DFT results

Formula; Space group; Case; observed; Method; Result
Ti2CS MAX phase; -; -; volume 12.49 Å³/atom (diffraction); vdW-DF-cx; V/N 12.3 Å³ per atom
GeSiC2; P-6m2, no. 187; -3% strain along the [1-100] axis, no transverse cell relaxation; -; HSE06 hybrid DFT; calculated bandgap energy 2.26 eV
Al3N2P; P3m1; on the lattice of Ga3N2P; -; r2SCAN meta-GGA; average DOS within approximately ±0.2 eV of the Fermi level 0.046 states/eV per atom
zinc-blende lithium bromide; -; -; LiBr (Fm-3m): volume 20.81 Å³/atom (diffraction); DFT (PBEsol); V/N 24.5 Å³ per atom
hcp Li; P63/mmc; +1.5% uniaxial strain along [0001]; unstrained Li (P63/mmc): volume 21.34 Å³/atom (78 K, diffraction); revPBE+D3(BJ); V/N 17.4 Å³ per atom
BeZnSe2; R3m; +1.5% biaxial strain in the (0001) plane, other dimensions held; -; PET-MAD-S 1.6 (machine-learned potential); "E_strain 4.371 meV per atom; average in-plane stress (tensile positive) 2.266 GPa"
PbFCl-type lanthanum fluorosulfide; -; (001) biaxial strain, ε = +3%; unstrained LaSF (P4/nmm): volume 19.09 Å³/atom (diffraction); PET-MAD-S 1.6 (machine-learned potential); V/N 19.6 Å³ per atom
Tl2InGaSe4; I-42m; -; -; DFT (PBEsol); "volumetric mass density 7.184 g/cm^3; average nearest-neighbour interatomic distance 2.683 Å; unit-cell parameter a 7.970 Å; cell length c 6.617 Å; mean In–neighbor distance (4 nearest neighbors) 2.613 Å; mean Ga–neighbor distance (4 nearest neighbors) 2.447 Å"